1. C40 VSi2 (P6222), (11-20) surface, 7.5 Å film: HSE06 calculated band gap Eg 0.00 eV [measured: bulk VSi2 (P6222): band gap = 0 eV (a metal, no gap)]
2. Fe2CuAl3, slab model of the (110) surface, about 8 Å thick: PBEsol calculated band gap Eg 0.00 eV
3. BaPdGeSi2 (I4mm): HSE06 calculated band gap Eg 0.00 eV
4. Bi2Sb2Se3Te3 (P2/m), isolated sheet, 2 layers: HISS+SOC calculated band gap Eg 0.28 eV
5. Cd3HgS3Se (010) (Cm), 8.4 Å film: vdW-DF2 calculated band gap Eg 1.30 eV
6. WRu3 (I4/mmm), (100) surface, 9.5 Å film: optB86b-vdW calculated band gap Eg 0.00 eV
7. HfZrZn4, (100) film, about 8 Å thick ({11-20} on the underlying hexagonal axes): optB88-vdW calculated band gap Eg 0.00 eV
8. BaMg2S3 (010) (Immm), 7.7 Å film: GAM calculated band gap Eg 1.78 eV
9. Sn2InSbTe5 (Cmc21): rVV10 calculated band gap Eg 0.72 eV
10. Sc2Rh3Sn2 (Cm): HSE06 calculated band gap Eg 0.00 eV
11. HfZr3Co4Zn2 (C2): r2SCAN calculated band gap Eg 0.00 eV
12. ZrTi2SiO8 (100) (Cmmm), 9.5 Å film: HISS calculated band gap Eg 3.79 eV
13. LaZrCu (001) (Cmcm), 12.3 Å film: SOGGA calculated band gap Eg 0.00 eV
14. AgGaTe2 (P21/c): HSE12 calculated band gap Eg 1.58 eV [measured: AgGaTe2 (I-42d): band gap = 1.32 eV]
15. CsVSe2 (C2/c), (001) surface, 5.3 Å film: PBEsol+DMFT calculated band gap Eg 0.00 eV
16. SrTl2O2 (R-3m), isolated sheet, 1 layer: HSE06+D3 calculated band gap Eg 3.09 eV
17. BaSr2FeO5, slab model of the (010) surface, about 12 Å thick (on the ordered crystal's own axes): r2SCAN calculated band gap Eg 0.00 eV
18. Pt4NiAlCo4 (Cmmm): r2SCAN calculated band gap Eg 0.00 eV
19. RbMgBi (100) (P4/nmm), 12.4 Å film: r2SCAN calculated band gap Eg 0.73 eV
20. Pd6Ag2B (111) (Fm-3m), 9.3 Å film: HSE06 calculated band gap Eg 0.00 eV
21. Ti6C5, slab model of the (110) surface, about 9 Å thick, with Hf for the outermost Ti: HISS calculated band gap Eg 0.00 eV
22. Ga5Sb3Se3 (Pmm2): HSE12s calculated band gap Eg 0.85 eV
23. ordered Mg0.5Zn0.5O (100) (Pna21), 8.5 Å film: PBEsol calculated band gap Eg 1.99 eV [measured: Mg0.5Zn0.5O (alloy, P63mc): band gap = 4.5 eV (film)]
24. Ni3Sn (001) (Pmmn), 9.0 Å film: r2SCAN calculated band gap Eg 0.00 eV [measured: bulk Ni3Sn (P63/mmc): band gap = 0 eV (metallic, no gap)]
25. MoP2 (100) (Cmc21), 9.4 Å film: MS-PBEl calculated band gap Eg 0.00 eV [measured: bulk MoP2 (orthorhombic Cmc21): band gap = 0 eV (metallic, no gap)]
26. Ni3Ge, slab model of the (100) surface, about 9 Å thick, with Ru for the outermost Ni: r2SCAN calculated band gap Eg 0.00 eV
27. IrNiCu2 (110) (P4mm), 5.5 Å film: HSE12s calculated band gap Eg 0.00 eV
28. Y3ScAl2N6 (C2/m): evGW0@r²SCAN calculated band gap Eg 1.51 eV
29. Hg3Cd3Se2Te4 (Pmm2): HSE06 calculated band gap Eg 0.49 eV
30. ordered GaSe0.125S0.875 (Cm): HSE06+D3(BJ) calculated band gap Eg 2.32 eV
31. BaMg2Au (R3m): HISS calculated band gap Eg 0.00 eV
32. FeCo4Ni4 (001) (I4/mmm), 5.2 Å film: r2SCAN calculated band gap Eg 0.00 eV